rock-salt HfN (Fm-3m) | GGA-PBEsol | enthalpy of formation -1.9 eV atom⁻¹; vs experimental value: formation enthalpy -369.3 kJ/mol (298 K)
LiMgAs (Pnma) | PET-OMAD-S (machine-learned potential) | enthalpy of formation -0.7 eV atom⁻¹
ScHfMn4 (F-43m, #216) | GGA-PBEsol | enthalpy of formation -0.2 eV atom⁻¹
ZrGe (Fm-3m) | PET-OMat-S (machine-learned potential) | enthalpy of formation -0.8 eV atom⁻¹
ErCo2In3 (Cmcm, #63) | GGA-PBE | enthalpy of formation -0.1 eV atom⁻¹
PbSiP2 (P3m1, #156) | GGA-PBE (remark: doubtful: it includes the strain energy of another functional's geometry) | enthalpy of formation 0.0 eV atom⁻¹
Cr3Ga (Pm-3n, #223) | WC (remark: doubtful: it includes the strain energy of another functional's geometry) | enthalpy of formation 0.0 eV atom⁻¹; vs experimental value: formation enthalpy -47.2 kJ/mol (powder, 298 K, direct synthesis calorimetry)
Pb7SSe3Te3 (Cm) | r2SCAN meta-GGA | enthalpy of formation -0.6 eV atom⁻¹
KLiTaNbO6 (R3, #146) | r2SCAN meta-GGA (remark: doubtful: it includes the strain energy of another functional's geometry) | enthalpy of formation -2.7 eV atom⁻¹
CaPd2Cd (Fm-3m) | PET-OMat-S (machine-learned potential) | enthalpy of formation -0.6 eV atom⁻¹
CsNiHfF7 (Cmcm, #63) | PBE+U | enthalpy of formation -3.4 eV atom⁻¹
Rb2PtF6 (P-3m1) | PET-MAD-S 1.6+D3(BJ) (machine-learned potential) | enthalpy of formation -2.4 eV atom⁻¹